r2SCAN+D3(BJ) run on CuNCO [Cmcm] finished: formation energy = 0.32 eV per atom
DFT-r2SCAN run on Ag2CaSrCl6 [R3] finished: lowest optical phonon at the zone centre (negative if imaginary) = 48.05 cm⁻¹, mean electronic relative permittivity = 3.092, long-wavelength refractive index (mean over directions) = 1.758, birefringence (extraordinary less ordinary index) = -0.003
DFT-HSE06 run on tetragonal zircon BiVO4 [I41/amd], +0.8% uniaxial strain along [100] finished: lattice constant c = 6.396 Å, density = 6.250 g/cm³, mean distance to the nearest neighbour = 1.817 Å, shortest distance from V to its first shell of neighbours = 1.701 Å, longest distance from V to its first shell of neighbours = 1.702 Å, mean transverse strain = -0.145 %; vs experimental value: unstrained BiVO4 (I41/amd): a = 7.305, c = 6.463 Å (300 K, synchrotron powder XRD); unstrained BiVO4 (dreyerite, I41/amd): density 6.25 g/cm³ (X-ray)
DFT-PBEsol run on NbMoN (niobium molybdenum nitride) [P4/nmm] finished: bulk modulus = 312 GPa
DFT-PBEsol run on MgHgS2 (magnesium mercury sulfide) [Pmn21] finished: formation energy = -0.79 eV per atom
DFT-HSE06 run on Ta-Ni compound Ta2Ni [Fmmm] finished: formation energy = -0.06 eV per atom
DFT-HSE06 run on RuPdZnGa [Pmmm] finished: density of states within about 0.2 eV of the Fermi level = 0.238 states/eV per atom, mean Fermi velocity = 7.661 10⁵ m/s
DFT (LDA) run on In2Au2Pd [P-3m1] finished: density of states within about 0.2 eV of the Fermi level = 0.376 states/eV per atom
PET-MAD-S 1.6 (machine-learned potential) run on Fr4ClBr3 [Pm-3m] finished: formation energy = -1.98 eV per atom
DFT-HSE06 run on TaRh2B4 [Immm], +1.5% uniaxial strain along [001], other dimensions held finished: density of states within about 0.2 eV of the Fermi level = 0.177 states/eV per atom, energy relative to the unstrained cell = 3.857 meV/atom, uniaxial stress, positive in tension = 8.689 GPa
DFT-r2SCAN run on TaNbMn2 [P4/mmm], on the lattice of HfNbMn2 finished: mean distance to the nearest neighbour = 2.683 Å, mean distance from the Ta site to its 8 nearest neighbours = 2.681 Å
DFT-r2SCAN run on MgGeO3 [Cmcm], on the lattice of MgSiO3 finished: computed smallest direct gap = 4.962 eV; vs experimental value: unstrained MgGeO3 (Pbca): optical gap 5.68 eV (polycrystal, 295 K, diffuse reflectance)
OFR2 run on Hf-Zn compound HfZn7 [Fm-3m] finished: volume = 15.4 Å³ per atom
DFT-r2SCAN run on SrCu2SiSSe3 [P1] (remark: without LO-TO splitting) finished: highest zone-center phonon = 477 cm⁻¹
DFT-r2SCAN run on SiGe [Imm2], -1.6% biaxial strain in the (001) plane finished: lattice constant a = 3.856 Å, lattice constant b = 6.669 Å, lattice constant c = 6.859 Å, density = 3.793 g/cm³, mean distance to the nearest neighbour = 2.358 Å, shortest distance from Ge to its first shell of neighbours = 2.365 Å
PET-OMAD-S (machine-learned potential) run on Na2Li2BaP2 (sodium lithium barium phosphide) [R-3m] finished: formation energy = -0.66 eV per atom
DFT-PBEsol run on In4N3P [P-43m] finished: volume = 17.7 Å³ per atom
RS-DDH run on Li3Sb (lithium antimonide) [Fm-3m], +2.4% shear strain between [110] and [001] finished: computed smallest direct gap = 2.959 eV; vs experimental value: Li3Sb (Fm-3m): smallest direct gap 3.1 eV (film, optical)
DFT-PBEsol run on Cu2GeSeTe2 [Cmc21] finished: volume = 24.5 Å³ per atom
DFT-HSE06 run on LuScO2S [P4mm] finished: computed band gap = 4.28 eV
PET-MAD-S 1.6 (machine-learned potential) run on Ga4As3Sb [Amm2] finished: formation energy = -0.37 eV per atom
DFT-HSE06 run on In-Ga-Al compound InGa2Al [Pmmm] (remark: doubtful: it includes the strain energy of another functional's geometry) finished: formation energy = 0.07 eV per atom
r2SCAN+rVV10 run on Zr2Ge (zirconium germanide) [I4/mcm] finished: density of states within about 0.2 eV of the Fermi level = 0.435 states/eV per atom
DFT-r2SCAN run on In7P2As2Sb3 [R3m] finished: lattice constant a = 4.415 Å, lattice constant c = 75.86 Å, density = 5.372 g/cm³, mean distance to the nearest neighbour = 2.657 Å, shortest distance from P to its first shell of neighbours = 2.560 Å, longest distance from P to its first shell of neighbours = 2.655 Å
evGW0@r2SCAN run on SrCaAgSb (strontium calcium silver antimonide) [F-43m] (remark: doubtful: the gap is so narrow that the bands may be crossed or inverted) finished: computed band gap = 0.08 eV
DFT-r2SCAN run on Rh-Pd-Cu-Al compound RhPdCuAl [F-43m], +3% biaxial strain in the (111) plane finished: density of states within about 0.2 eV of the Fermi level = 0.257 states/eV per atom, mean Fermi velocity = 6.724 10⁵ m/s, energy relative to the unstrained cell = 26.04 meV/atom, mean in-plane stress, positive in tension = 9.958 GPa
DFT-HSE06 run on NaLuSe2 (sodium lutetium selenide) [R-3m] finished: volume = 24.8 Å³ per atom
SCAN+rVV10 run on Ti3AlCN MAX phase [P-3m1] finished: density of states within about 0.4 eV of the Fermi level = 0.396 states/eV per atom
SevenNet-0 (machine-learned potential) run on Sc2O2S [P-3m1] finished: bulk modulus = 137 GPa
DFT (LDA) run on cassiterite (SnO2), at 4.5 GPa finished: volume = 11.5 Å³ per atom; vs experimental value: SnO2 (P42/mnm) at ambient pressure: volume 11.97 Å³/atom (diffraction)
DFT-r2SCAN run on La-Cd-Cu compound La2CdCu [P4/mmm] finished: resistivity times mean free path, ρλ (in the basal plane) = 14.29 10⁻¹⁶ Ω m², resistivity times mean free path, ρλ (along c) = 15.61 10⁻¹⁶ Ω m²
rMGGAC run on S [C2221], -1.5% biaxial strain in the (001) plane finished: computed band gap = 2.39 eV; vs experimental value: unstrained S (Fddd): band gap 2.65 eV (direct)